First-principles data

Compound & Space group & Case & experimental value & Method & Result \\
\hline
GaCd$_{2}$TlTe$_{4}$ & I$\bar{4}$2m, No. 121 & - & - & r2SCAN & total magnetic moment per atom 0.00 μB/atom \\
AsSeI & C2, No. 5 & - & - & r2SCAN+rVV10 & density 5.18 g/cm³; formation energy with respect to competing phases -19 meV/atom; cohesion energy 2.59 eV/atom \\
Cs2CuFe(CN)6 & Fm-3m & - & - & r2SCAN+rVV10 & density 3.35 g/cm³; formation energy with respect to competing phases 126 meV/atom; cohesion energy 5.44 eV/atom; density of states at the Fermi energy 0.61 per eV per atom \\
Cs2NaUBr6 & Fm-3m & - & - & r2SCAN+rVV10 & computed E$_{g}$ (direct) 1.66 eV \\
LiHC$_{2}$O$_{4}$·H$_{2}$O & P1, No. 1 & - & - & GW (G0W0 from r2SCAN) & computed bandgap 7.33 eV \\
FeSr$_{2}$O$_{3}$Br & P4/nmm, No. 129 & - & - & r2SCAN & density 4.96 g/cm³; formation energy with respect to competing phases -18 meV/atom; cohesion energy 5.12 eV/atom \\
Sr$_{2}$BC$_{3}$N$_{3}$ & P1, No. 1 & - & - & DD-r2SCANH with spin-orbit coupling & computed bandgap 1.90 eV \\
CaMnTc2O6 & R3 & compare: mixture & - & RPBE & V$_{RPBE}$ 11.88 A^3/atom; RPBE formation energy -1.563 eV/atom; largest atomic magnetic moment calculated with the RPBE functional 4.04 μ_B \\
U$_{5}$O$_{13}$ & P2/m, No. 10 & - & - & r2SCAN+rVV10 & compression modulus 112 GPa \\
U7As2N10 & P-3m1 & - & - & r2SCAN & heat of formation -1.57 eV/atom \\
ScAs & F$\bar{4}$3m, No. 216 & - & ScAs (Fm-3m): volume 20.39 Å³/atom (diffraction) & HSE06 & V/N 28.4 A^3/atom \\
NbRb$_{2}$SbO$_{6}$ & Fm$\bar{3}$m, No. 225 & - & - & r2SCAN & heat of formation -2.17 eV/atom \\